First-principles data

Formula & Space group & Method & Remark & Result & lab value \\
\hline
HfMoO$_{4}$ & I4$_{1}$/amd & r2SCAN+U & - & calculated direct gap E$_{g}$^dir 3.37 eV; calculated electronic band gap E$_{g}$ with SOC included 3.01 eV & - \\
Li$_{2}$CoW$_{2}$O$_{8}$ & P$\bar{1}$ & r2SCAN+U & - & calculated direct gap E$_{g}$^dir 3.29 eV; calculated electronic band gap E$_{g}$ with SOC included 3.24 eV & optical gap = 2.69 eV (powder, UV-visible spectroscopy), optical gap = 2.96 eV (powder) \\
BaCuP$_{2}$O$_{7}$ & P$\bar{1}$ & DFT (r2SCAN) & - & calculated direct gap E$_{g}$^dir 1.85 eV & - \\
Ba$_{3}$MgIrO$_{6}$ & R$\bar{3}$c & DFT (r2SCAN) & - & calculated direct gap E$_{g}$^dir 0.25 eV & - \\
AlTa2O6 & P42/mnm & DFT (r2SCAN) & - & calculated direct gap E$_{g}$^dir 0.77 eV; calculated electronic band gap E$_{g}$ with SOC included 0.69 eV & - \\
Ag2SiTe3 & Cmc21 & r2SCAN+rVV10 & - & calculated direct gap E$_{g}$^dir 0.94 eV; calculated electronic band gap E$_{g}$ with SOC included 0.76 eV & - \\
BaGaGeH & P3m1 & DFT (r2SCAN) & - & calculated direct gap E$_{g}$^dir 0.57 eV & - \\
Zn4P6N12Te & I-43m & DFT (r2SCAN) & - & calculated direct gap E$_{g}$^dir 5.04 eV; calculated electronic band gap E$_{g}$ with SOC included 4.87 eV & - \\
SrZnAsO & P$\bar{3}$m1 & DFT (r2SCAN) & - & calculated direct gap E$_{g}$^dir 0.32 eV & - \\
BaAuSeF & Cmme & DFT (r2SCAN) & - & calculated direct gap E$_{g}$^dir 2.00 eV; calculated electronic band gap E$_{g}$ with SOC included 1.82 eV & - \\
SrAl$_{2}$SiO$_{3}$N$_{2}$ & P2$_{1}$2$_{1}$2$_{1}$ & DFT (r2SCAN) & - & calculated direct gap E$_{g}$^dir 4.46 eV & - \\
Nd$_{2}$O$_{2}$(CN$_{2}$) & P$\bar{3}$m1 & DFT (r2SCAN) & 4f levels left out & calculated direct gap E$_{g}$^dir 4.13 eV & - \\
Sn$_{3}$(BF$_{4}$)F$_{5}$ & P2$_{1}$/c & r2SCAN+rVV10 & - & calculated direct gap E$_{g}$^dir 4.69 eV; calculated electronic band gap E$_{g}$ with SOC included 4.62 eV & - \\
BaLa$_{2}$O$_{4}$ & Fd$\bar{3}$m & DFT (r2SCAN) & - & calculated direct gap E$_{g}$^dir 3.95 eV & - \\
MgCrO4 & C2/m & DFT (r2SCAN) & - & calculated direct gap E$_{g}$^dir 2.64 eV & - \\
Na$_{4}$P$_{2}$S$_{6}$ & C2/m & DFT (r2SCAN) & - & calculated direct gap E$_{g}$^dir 3.48 eV & - \\
CsK$_{2}$Yb(PO$_{4}$)$_{2}$ & P$\bar{3}$m1 & DFT (r2SCAN) & - & calculated direct gap E$_{g}$^dir 0.99 eV; calculated electronic band gap E$_{g}$ with SOC included 0.75 eV & - \\
LiMgAsO$_{4}$ & Pnma & DFT (r2SCAN) & - & calculated direct gap E$_{g}$^dir 4.57 eV & - \\
LiMgVO$_{4}$ & Cmcm & DFT (r2SCAN) & - & calculated direct gap E$_{g}$^dir 3.96 eV & band gap = 3.43 eV (powder, UV-Vis diffuse reflectance) \\
cubic RbCaF$_{3}$ & - & DFT (r2SCAN) & - & calculated direct gap E$_{g}$^dir 7.56 eV & band gap = 10.9 eV \\
Ba$_{7}$Sn(BO$_{3}$)$_{6}$ & R$\bar{3}$ & DFT (r2SCAN) & - & calculated direct gap E$_{g}$^dir 4.38 eV; calculated electronic band gap E$_{g}$ with SOC included 4.32 eV & - \\
H$_{5}$As$_{3}$O$_{10}$ & P$\bar{1}$ & r2SCAN+rVV10 & - & calculated direct gap E$_{g}$^dir 4.22 eV & - \\
MgSnAsP & Cc & r2SCAN+rVV10 & - & calculated direct gap E$_{g}$^dir 1.37 eV; calculated electronic band gap E$_{g}$ with SOC included 1.34 eV & - \\
rhombohedral Sb2Se3 & R-3m & r2SCAN+rVV10 & - & calculated direct gap E$_{g}$^dir 0.15 eV; calculated electronic band gap E$_{g}$ with SOC included 0.00 eV & Sb2Se3 (orthorhombic, Pnma): band gap = 1.2 eV (0 K, approximate); Sb2Se3 (phase not stated): smallest direct gap = 1.17 eV (polycrystal, stoichiometric) \\